DFT results

Task: estimate the DFT (PBEsol) result for orthorhombic intermetallic MnFeNi (Imm2) (remark: doubtful).
Answer: lattice constant a 2.411 Å, lattice constant b 3.462 Å, lattice constant c 7.279 Å, density 9.264 g/cm³, mean distance to the nearest neighbour 2.399 Å and shortest distance from Mn to its first shell of neighbours 2.396 Å

Task: estimate the PBE+U result for Sr3Ru2NiO9 (Cmcm).
Answer: lattice constant a 5.664 Å, lattice constant b 9.795 Å and lattice constant c 13.77 Å

Task: estimate the DFT (PBEsol) result for orthorhombic gallium aluminum arsenide (Ga2AlAs3) (Imm2) (-1% (001) biaxial strain).
Answer: lattice constant a 3.971 Å, lattice constant b 11.91 Å, lattice constant c 5.718 Å, density 4.806 g/cm³, mean distance to the nearest neighbour 2.444 Å and shortest distance from As to its first shell of neighbours 2.443 Å

Q: What does DFT (PBE) give for orthorhombic PtCoGeSi (Pmm2) (remark: doubtful)?
A: The lattice constant a is 3.292 Å and the lattice constant b is 3.380 Å.

Q: What does DFT (PBE) give for orthorhombic intermetallic HfFe6Al6 (Immm)?
A: The lattice constant a is 4.937 Å, the lattice constant b is 8.387 Å and the lattice constant c is 8.517 Å.

Task: estimate the DFT (PBEsol) result for orthorhombic intermetallic FePt2Ni (Cmmm) (+2% (001) biaxial strain).
Answer: lattice constant a 5.509 Å, lattice constant b 7.319 Å, lattice constant c 2.659 Å, density 15.63 g/cm³, mean distance to the nearest neighbour 2.648 Å and shortest distance from Fe to its first shell of neighbours 2.648 Å
When unstrained FePt2Ni (ferronickelplatinum, P4/mmm) is measured, the density is 15.39 g/cm³ (calculated from X-ray cell).

Q: What does DFT (PBEsol) give for tetragonal ordered InP0.5As0.25Sb0.25 (P-4m2) (+1.5% (001) biaxial strain)?
A: The lattice constant a is 4.373 Å, the lattice constant c is 11.98 Å, the density is 5.204 g/cm³, the mean distance to the nearest neighbour is 2.623 Å, the shortest distance from As to its first shell of neighbours is 2.645 Å and the longest distance from As to its first shell of neighbours is 2.645 Å.

Task: estimate the PBE+D3(BJ) result for InGaS2 (P-6m2) (+1.5% biaxial strain in the (0001) plane).
Answer: lattice constant a 3.783 Å, lattice constant c 15.70 Å, density 4.244 g/cm³, mean distance to the nearest neighbour 2.455 Å, shortest distance from In to its first shell of neighbours 2.511 Å and longest distance from In to its first shell of neighbours 2.790 Å

Task: estimate the DFT (PBE) result for orthorhombic titanium cobalt palladium germanide (Ti3CoPd2Ge3) (Amm2) (uniaxial strain ε = +0.5% along [100]).
Answer: lattice constant a 3.751 Å, lattice constant b 11.45 Å, lattice constant c 6.371 Å, density 7.690 g/cm³, mean distance to the nearest neighbour 2.495 Å and shortest distance from Pd to its first shell of neighbours 2.498 Å

Q: What does DFT (PBE) give for TaTiO4 (Cmmm)?
A: The lattice constant a is 6.678 Å, the lattice constant b is 6.814 Å, the lattice constant c is 3.022 Å, the density is 7.071 g/cm³, the mean distance to the nearest neighbour is 2.018 Å and the shortest distance from Ta to its first shell of neighbours is 2.011 Å.

Q: What does DFT (PBEsol) give for half-Heusler BiPtLu?
A: The lattice constant a is 6.581 Å, the density is 13.49 g/cm³ and the mean distance to the nearest neighbour is 2.850 Å.
Measurements on it find a = 6.578 Å (single crystal, X-ray diffraction).

Q: What does DFT (PBEsol) give for zincblende ZnS?
A: The lattice constant a is 5.361 Å, the density is 4.201 g/cm³ and the mean distance to the nearest neighbour is 2.321 Å.
In experiments on ZnS (F-43m), a = 5.43 Å (zinc blende) and the density is 4.09 g/cm³ (sphalerite).

Task: estimate the DFT-LDA result for alpha-GaPO4 (P3121) (+2.4% biaxial strain in the (0001) plane).
Answer: lattice constant a 4.947 Å, lattice constant c 10.84 Å, density 3.571 g/cm³, mean distance to the nearest neighbour 1.581 Å, shortest distance from Ga to its first shell of neighbours 1.807 Å and longest distance from Ga to its first shell of neighbours 1.817 Å
Experiment gives unstrained GaPO4 (P3121) a = 4.899, c = 11.034 Å (293 K, diffraction) and a density of 3570 kg/m³, or 3.57 g/cm³.

Q: What does DFT (PBE) give for tetragonal ordered Ta0.5Nb0.5Se4 (P422)?
A: The lattice constant a is 5.992 Å, the lattice constant c is 6.478 Å, the density is 6.465 g/cm³, the mean distance to the nearest neighbour is 2.599 Å, the shortest distance from Se to its first shell of neighbours is 2.575 Å and the longest distance from Se to its first shell of neighbours is 2.694 Å.

Task: estimate the DFT (PBEsol) result for orthorhombic intermetallic MnCoNi2 (Pmmm) (uniaxial strain ε = +1% along [001]).
Answer: lattice constant a 2.463 Å, lattice constant b 3.485 Å, lattice constant c 4.990 Å, density 8.964 g/cm³, mean distance to the nearest neighbour 2.450 Å and shortest distance from Co to its first shell of neighbours 2.458 Å

Q: What does DFT-LDA give for NaMgP (P63mc) (+1.5% biaxial strain in the (0001) plane)?
A: The lattice constant a is 4.308 Å, the lattice constant c is 8.981 Å, the density is 1.800 g/cm³, the mean distance to the nearest neighbour is 2.628 Å, the shortest distance from Mg to its first shell of neighbours is 2.514 Å and the longest distance from Mg to its first shell of neighbours is 2.514 Å.

Task: estimate the DFT (PBE) result for cubic lithium manganese selenide (LiMn2Se4) (Fd-3m).
Answer: lattice constant a 10.58 Å, density 4.859 g/cm³ and mean distance to the nearest neighbour 2.500 Å

Task: estimate the r2SCAN meta-GGA result for monoclinic ordered Sn0.5Ge0.5Te (C2/m).
Answer: lattice constant a 22.60 Å, lattice constant b 4.369 Å, lattice constant c 7.654 Å, density 6.244 g/cm³, mean distance to the nearest neighbour 3.010 Å and β of the conventional cell 109.5 °

Q: What does r2SCAN meta-GGA give for hexagonal ordered W0.5Mo0.5N (P6_3/mmc) (+3% (0001) biaxial strain)?
A: The lattice constant a is 2.938 Å, the lattice constant c is 11.30 Å, the density is 12.10 g/cm³, the mean distance to the nearest neighbour is 2.184 Å, the shortest distance from W to its first shell of neighbours is 2.159 Å and the longest distance from W to its first shell of neighbours is 2.159 Å.

Task: estimate the DFT (PBEsol) result for rhombohedral bismuth scandium oxide (BiScO3) (R3c) (-0.5% (0001) biaxial strain).
Answer: lattice constant a 5.680 Å, lattice constant c 14.37 Å, density 7.494 g/cm³, mean distance to the nearest neighbour 2.101 Å, longest distance from Bi to its first shell of neighbours 2.455 Å and strain normal to the (0001) plane 0.460 %

Q: What does DFT (PBE) give for monoclinic intermetallic CoNiAl2 (P2/m)?
A: The lattice constant a is 6.455 Å, the lattice constant b is 2.852 Å, the lattice constant c is 8.163 Å, the density is 6.004 g/cm³, the mean distance to the nearest neighbour is 2.476 Å and the β of the conventional cell is 108.7 °.

Task: estimate the DFT (PBE) result for hexagonal YH2Cl (P6/mmm).
Answer: lattice constant a 3.850 Å, lattice constant c 5.277 Å, density 3.097 g/cm³ and mean distance to the nearest neighbour 2.327 Å

Q: What does r2SCAN meta-GGA give for trigonal ordered Ba0.5Sr0.5Cd2As2 (P-3m1) (pressurized to 1 GPa)?
A: The lattice constant a is 4.491 Å, the lattice constant c is 15.09 Å, the density is 6.139 g/cm³, the mean distance to the nearest neighbour is 2.830 Å, the shortest distance from Ba to its first shell of neighbours is 3.293 Å and the longest distance from Ba to its first shell of neighbours is 3.293 Å.

Task: estimate the DFT (PBE) result for trigonal Ga3PAs2 (P3m1).
Answer: lattice constant a 4.008 Å, lattice constant c 9.821 Å, density 4.740 g/cm³ and mean distance to the nearest neighbour 2.435 Å